Simulation summary

CaThBr6 (space group Pmma), sheet, 1 layer; rVV10 (remark: doubtful: a label or description may not fit the structure that was computed); computed min. direct gap 2.117 eV
Pb2CdSeTe2 (space group P3m1); MS1; computed min. direct gap 0.860 eV
ordered Cd0.6Hg0.4S0.6Se0.4 (space group C2), (100) surface, thickness t = 4.7 Å; HSEsol; computed min. direct gap 3.149 eV
InGaS2Se (space group Cmc2_1); HSEsol; computed min. direct gap 2.557 eV
CsHg2GaTe4 (space group I222); PBEsol+D3(BJ); computed min. direct gap 1.268 eV
RbSbS2 (space group P-1); DFT-PBEsol; computed min. direct gap 1.825 eV
CsCdAs (space group P4/nmm); DFT-HSE06; computed min. direct gap 0.887 eV; reciprocal of the direction-averaged inverse hole effective mass 0.445 mₑ
Sb6Se4Te5 (space group C2/m), 2D slab, 1-layer; HSE06+D3(BJ); computed min. direct gap 0.931 eV
InAlO3 (space group R3c); HISS; computed min. direct gap 5.255 eV
K5H3F2 (space group C2/m); DFT-r2SCAN; computed min. direct gap 4.536 eV
ordered Cd0.2Hg0.4Zn0.4Se (space group I-4m2), (100) surface, thickness t = 6.3 Å; DFT-r2SCAN; computed min. direct gap 1.365 eV
Ba2SiO4 (space group P21/m), (010) surface, 8.5 Å film; HSE12s; computed min. direct gap 4.842 eV
KAs (space group P2_12_12_1), (001) surface, thickness t = 11.5 Å; r²SCAN+D3(BJ); computed min. direct gap 1.189 eV
ordered Hf0.5Ti0.5S2 (space group P2_1), (100) surface, thickness t = 17.4 Å; DFT-PBEsol; computed min. direct gap 0.366 eV
Na3LaCl6 (space group R-3), (11-20) surface, thickness t = 10.5 Å; HSE12s; computed min. direct gap 5.772 eV
GaAl2As3 (space group P6_3mc), (10-10) surface, thickness t = 3.5 Å; HSEsol; computed min. direct gap 2.926 eV
AgGe2As3 (space group Cc), (010) surface, thickness t = 18.3 Å; DFT-HSE06; computed min. direct gap 0.189 eV
AgInTe2 (space group P3m1), (11-20) surface, thickness t = 6.8 Å; DFT-PBEsol; computed min. direct gap 0.833 eV [expt.: bulk AgInTe2 (I-42d): smallest direct gap = 1.12 eV (300 K, absorption)]
Sn2Se3 (space group Pnma), (010) surface, thickness t = 8.0 Å; HSE03 (remark: doubtful: the cells may differ in a second way, such as a distortion that only some of them made, so their differences needn't come from the stated change); computed min. direct gap 2.232 eV
Sn2O3 (space group C2/m), 2D slab, 2 monolayers; HSE06+D3(BJ); computed min. direct gap 2.803 eV
Cs2KI3 (space group P-3m1), (11-20) surface, thickness t = 5.2 Å; EV93; computed min. direct gap 3.436 eV
ordered Mg0.25Cd0.75S0.25Te0.75 (space group P3m1), (11-20) surface, thickness t = 11.1 Å; DFT-HSE06; computed min. direct gap 2.361 eV
Ga2AlP2Sb (space group Cm); DFT (LDA); computed min. direct gap 0.907 eV
MgZrN2, (001) film, about 11 Å thick ({11-20} on the underlying hexagonal axes); DFT-HSE06; computed min. direct gap 2.518 eV
CdI2 (space group P-3m1); HSE03; computed min. direct gap 3.251 eV; reciprocal of the direction-averaged inverse hole effective mass 0.913 mₑ [expt.: CdI2 (P63mc): smallest direct gap = 3.8 eV (at an unstated temperature, by optical reflectivity, on a single crystal)]
perovskite CaHfS3, (100) surface, thickness t = 7.0 Å; GW (G0W0 from r²SCAN); computed min. direct gap 3.907 eV
ordered Rb0.5K0.5BiO2 (space group C2), (100) surface, thickness t = 13.1 Å; HISS+SOC; computed min. direct gap 3.411 eV
K2HSBr (space group P21/m), (010) surface, 14.4 Å film; DFT-HSE06; computed min. direct gap 4.098 eV
LuBiO4 (space group P2/c); HISS; computed min. direct gap 2.878 eV
Ca2MgPAs (space group Cmc2_1), (100) surface, thickness t = 8.4 Å; DFT-HSE06; computed min. direct gap 1.206 eV
ZnSi2O5 (space group Cmcm), (001) surface, thickness t = 4.9 Å; DFT-HSE06; computed min. direct gap 4.598 eV
YScO3 (space group R-3), (10-11) surface, thickness t = 18.2 Å; DFT-HSE06; computed min. direct gap 4.427 eV